First-principles data

Formula, Space group, System, Theory, Remark, Result, experiment
trigonal Sn₂MoSe₂Te₄, P3m1, -, rVV10, -, density of electronic states g(E) within roughly 0.2 eV on either side of the Fermi level 0.459 states/eV per atom, -
tetragonal CsAgO, I4/mmm, -, DFT (PBEsol), -, elastic stiffness coefficient c33 46.21 GPa; elastic stiffness coefficient c44 5.37 GPa; Poisson's ratio (Hill) 0.337; polycrystalline longitudinal sound velocity 2.597 km s⁻¹; transverse sound velocity vt of the polycrystalline aggregate 1.288 km s⁻¹; ΘD (elastic) 144.8 K, -
monoclinic B₂Al₄N₃As₃, Cm, -, r2SCAN meta-GGA, -, density 3.666 g cm⁻³; average nearest-neighbour interatomic distance 1.895 Å; lattice parameter a 14.07 Å; length of lattice vector b 3.314 Å; c-axis length 7.835 Å; conventional unit-cell parameter β 100.6 degrees, -
rhombohedral Sc₃IrO, R-3c, -, BLYP, -, density of electronic states g(E) within roughly 0.2 eV on either side of the Fermi level 1.014 states/eV per atom, -
rhombohedral LiAgC₂N₂, R-3m, -, r2SCAN meta-GGA, -, density 3.264 g cm⁻³; average nearest-neighbour interatomic distance 1.494 Å; lattice parameter a 3.338 Å; c-axis length 26.38 Å; average of the 6 shortest interatomic distances from the Li site 2.269 Å, -
hexagonal AgNiS₂, P6₃/mmc, -, PBEsol+SOC, -, theoretical band gap 0.00 eV, -
orthorhombic CI₃F, Pnma, -, PBEsol+D3(BJ), doubtful, harmonic average of the effective mass of holes over crystal directions 0.939 m_0, -
YBiO4, I41/amd, -0.8% biaxial strain in the (001) plane, r2SCAN meta-GGA, -, lattice parameter a 7.254 Å; c-axis length 7.033 Å; density 6.496 g cm⁻³; average nearest-neighbour interatomic distance 2.042 Å; shortest O–neighbor distance in the first coordination shell 1.995 Å; maximum first-shell O–neighbour separation r_max 1.995 Å, -
B1 InAs, -, at 3 GPa, GFN1-xTB (tight binding), -, volume per atom 18.9 Å^3/atom, InAs (F-43m) at ambient pressure: volume = 27.79 Å³/atom (diffraction)
tetragonal Sr₂PtCoSi₂, P-4m2, -0.8% biaxial strain in the (001) plane, r2SCAN meta-GGA, -, volume per atom 23.8 Å^3/atom, -
hexagonal RbPbGeO₃F, P-6m2, on the lattice of CsPbGeO3F, r²SCAN0, -, theoretical band gap 5.26 eV, -
hexagonal LiBa₂AgAs₂, P-6m2, -, DFT (PBEsol), -, bulk modulus B 46 GPa, -
trigonal Nb₃CoNi₂Si₃, P3m1, -, DFT (PBEsol), -, ΔHf -0.26 eV/atom, -
orthorhombic Na₂ZnBr₄, Cmmm, -, BEEF-vdW, -, ΔHf -1.42 eV/atom, -
rhombohedral AuRhO₂, R-3m, -, HSE06 hybrid DFT, -, volume per atom 12.6 Å^3/atom, -
monoclinic ordered In₀.₇₅Al₀.₂₅As, P2/m, on the lattice of In3AlSb4, HSE06 hybrid DFT, -, theoretical band gap 0.00 eV, -
Cs5AuO2Te, P4/mmm, +1.5% uniaxial strain along [001], SCAN+rVV10, -, conduction-band effective mass 1.02 m_0, -
tetragonal Ni₂MnFe, P4/mmm, -, PBEsol+DMFT, -, long-time d-shell moment in the paramagnet (maximum over sites) 2.756 Bohr magnetons; maximum instantaneous local moment of a d shell 3.156 Bohr magnetons, -
orthorhombic CaZnO₂, Pmmn, "+2.4% biaxial strain in the (001) plane, other dimensions held", HSE06@PBE, -, theoretical band gap 3.89 eV, -
triclinic C₂₈H₁₈N₆, P-1, at 1.5 GPa, ωB97X, doubtful, theoretical direct band gap 4.732 eV, -
hexagonal LaNi, P6₃/mmc, -, HSE12s+SOC, -, volume per atom 23.4 Å^3/atom, -
NaN3, R-3m, -, HSE06 hybrid DFT, -, theoretical direct band gap 5.779 eV; harmonic average of the effective mass of holes over crystal directions 2.081 m_0, -
Mo8Co, I4/mmm, -, DFT (PBEsol), doubtful: two programs disagree under PBEsol, magnetization M 0.26 Bohr magnetons per atom, -
trigonal In₄Ga₂P₃As₃, P3m1, -, r²SCAN0, -, theoretical direct band gap 1.665 eV, -